First-principles data

orthorhombic SZO [Pnma], -1.2% uniaxial strain along [100] by r²SCAN => volume 13.8 Å³/atom; vs experiment: unstrained SrZrO3 (Pnma): volume = 13.79 Å³/atom (diffraction)
SbAlPAs [Cm] by MACE-MPA-0 (machine-learned potential) => volume 25.2 Å³/atom